First-principles data

With r²SCAN+rVV10, we obtain for Tl2PaSb2S6 (space group C2/m) a V/N of 28.1 Å3/atom. With DFT (r2SCAN), we obtain for La2InAl3 (space group Fmmm) a V/N of 26.7 Å3/atom. Calculations on Au1 Ni2 Ta2 (space group P4/mbm, tetragonal) with DFT (r2SCAN) yield a V/N of 14.7 Å3/atom. With DFT (r2SCAN), we obtain for La3 Ni2 Si7 (space group Cmmm, orthorhombic) a V/N of 18.6 Å3/atom. Calculations on Al5 Li1 S8 (space group F-43m, cubic) with DFT (r2SCAN) yield a V/N of 17.9 Å3/atom. Calculations on Ba3 Pt1 Sr1 (space group C2/m, monoclinic) with r²SCAN+rVV10 yield a V/N of 50.8 Å3/atom. Calculations on Au1 Np1 O8 Sc2 (space group C2/m, monoclinic) with DFT (r2SCAN) yield a V/N of 12.9 Å3/atom. With r²SCAN+rVV10, we obtain for Hg1 Rb1 Te3 Tm1 (space group Cmcm, orthorhombic) a V/N of 34.2 Å3/atom. Calculations on Nb1 O12 P3 Zr1 (space group R3c, rhombohedral) with DFT (r2SCAN) yield a V/N of 14.8 Å3/atom. With r²SCAN+rVV10, we obtain for Au1 Ca1 La1 Te3 (space group Cmcm, orthorhombic) a V/N of 30.8 Å3/atom. Calculations on Ga1 Mg14 Si1 (space group P-6m2, hexagonal) with DFT (r2SCAN) yield a V/N of 21.2 Å3/atom. Calculations on C12 Co8 La20 Te7 (space group Fm-3m, cubic) with DFT (r2SCAN) yield a V/N of 23.2 Å3/atom. Calculations on TiPd4In3 (space group P4/mmm) with DFT (r2SCAN) yield a V/N of 17.0 Å3/atom. With r²SCAN+rVV10, we obtain for Ag2 Sb1 Se2 Te1 (space group Cmc21, orthorhombic) a V/N of 29.8 Å3/atom. Calculations on Al2 Sb4 Sr3 (space group C2/m, monoclinic) with r²SCAN+rVV10 yield a V/N of 31.6 Å3/atom. Calculations on CdGeO3 (cadmium metagermanate) (space group C2/c, monoclinic) with DFT (r2SCAN) yield a V/N of 13.0 Å3/atom. In experiments on CdGeO3 (C2/c), the volume is 12.98 Å³/atom (diffraction). With DFT (r2SCAN), we obtain for Mn3 S8 Ta2 (space group Pbam, orthorhombic) a V/N of 20.3 Å3/atom. With DFT (r2SCAN), we obtain for Ac1 Cd2 Li1 O4 (space group Cmcm, orthorhombic) a V/N of 13.4 Å3/atom. Calculations on ZnGa5O8 (space group F-43m) with DFT (r2SCAN) yield a V/N of 10.6 Å3/atom. With DFT (r2SCAN), we obtain for Au3 Ga4 Mg1 Y2 (space group P-4m2, tetragonal) a V/N of 19.6 Å3/atom. Calculations on C13H11BrN2O3S (space group P21, monoclinic) with r²SCAN+rVV10 yield a V/N of 10.2 Å3/atom. With DFT (r2SCAN), we obtain for Co1 Ge1 Sm1 (space group Pnma, orthorhombic) a V/N of 18.5 Å3/atom. With DFT (r2SCAN), we obtain for KTl2PaF8 (space group I-4m2) a V/N of 18.7 Å3/atom. With DFT (r2SCAN), we obtain for Mn4 P2 U1 (space group P42/mnm, tetragonal) a V/N of 15.1 Å3/atom.